Simulation summary

TlMgPS4 [C2/m] by r²SCAN+rVV10 => density 3.93 g/cm³, energy above competing phases 23 meV/atom, cohesive energy 3.63 eV/atom
Gd2CrO6 [I-42m] by r²SCAN => density 6.08 g/cm³, energy above competing phases 29 meV/atom, cohesive energy 6.11 eV/atom
Ta6CN2 [P-3m1] by r²SCAN => volume 13.5 Å³/atom
LiOH·2H2O [Pm] by r²SCAN+rVV10 => formation energy -1.24 eV/atom
Sc2NiSi2 [Immm] by PBE => volume 16.3 Å³/atom
HoNiC2 [Amm2] by PBE => bulk modulus 161 GPa
RbAu5 [P6/mmm] by r²SCAN => bulk modulus 87 GPa
Cs2CeHgI6 [Fm-3m] by r²SCAN+U => magnetic moment 0.20 μB/atom
CdGeO3 [C2/c] by HSE06 => formation energy -1.51 eV/atom
UB [Amm2] by r²SCAN => calculated band gap 0.00 eV
LuBiF6 [P-6] by r²SCAN+rVV10 => density 7.60 g/cm³, energy above competing phases 43 meV/atom, cohesive energy 5.08 eV/atom
Ba2PbO4 [P42/ncm] by r²SCAN => density 7.26 g/cm³, energy above competing phases -25 meV/atom, cohesive energy 4.80 eV/atom [experimental value: Ba2PbO4 (tetragonal, I4/mmm): density = 7.34 g/cm³]
TlH2SI [Pmma] by r²SCAN+rVV10 => formation energy -0.34 eV/atom
RbBaNiO3 [C2/m] by r²SCAN+U => volume 18.2 Å³/atom
Cs2Ba2Cr3F12 [C2/m] by PBE => volume 18.1 Å³/atom
CoO2 [Pbcn] by r²SCAN => largest atomic moment 0.45 μB, magnetisation 0.46 T, size of the spin polarisation at Fermi level 100 %, lead of parallel spins over the best other order 45 meV per magnetic atom
Be4AlS5 [I-4] by r²SCAN => shear modulus 38 GPa, Young's modulus 100 GPa
LiLuW2O8 [I-4] by r²SCAN => volume 11.9 Å³/atom
KTaF6 [Fm-3m] by r²SCAN0 => magnetic moment 0.00 μB/atom
Ru4Pt4Sb [Pmma] by r²SCAN => magnetic moment 0.00 μB/atom
SiO2 [I4/mcm] by HSE06 => calculated least direct gap 7.32 eV, density 2.38 g/cm³, energy above competing phases 442 meV/atom [experimental value: SiO2 (P42/mnm): optical gap = 8.75 eV (single crystal, 290 K, optical absorption threshold); SiO2 (amorphous, fused quartz fiber): density = 2.2 g/cm³]
CsMnF3 [R-3m] by r²SCAN => volume 17.3 Å³/atom
2H-AgGaO2 by HSE06 => calculated band gap 2.07 eV [experimental value: AgGaO2 (β, cristobalite type): band gap = 2.18 eV]
HgPt(CN)2 [Pmn21] by r²SCAN, on the structure from r²SCAN+rVV10 => electronic permittivity in r2SCAN 7.15
V2WBr12 [P-31m] by r²SCAN+U+rVV10 => volume 28.5 Å³/atom
GdNi12B6 [R-3m] by r²SCAN => largest atomic moment 7.05 μB, magnetisation 0.00 T, size of the spin polarisation at Fermi level 0.0 %, lead of parallel spins over the best other order -1 meV per magnetic atom
CsCrF3 [I4/mcm] by r²SCAN+U => magnetic moment 0.00 μB/atom
NaMg2PS [P3m1] by G0W0 with the Wannier-Mott model (from r²SCAN) (remark: with the Wannier-Mott model standing in for that equation) => calculated optical gap by G0W0 and the Bethe-Salpeter equation 2.72 eV
LiLaOS [P4/nmm] by r²SCANh => calculated least direct gap 4.28 eV, density 4.58 g/cm³
Cs2PbHgCl6 [Fm-3m] by r²SCAN+rVV10 => magnetic moment 0.00 μB/atom
LaAuGa3 [I4mm] by r²SCAN => density 8.81 g/cm³, cohesive energy 3.90 eV/atom, states at Fermi level 0.26 per eV per atom
LaVSe3 [Cmcm] by PBE => volume 23.1 Å³/atom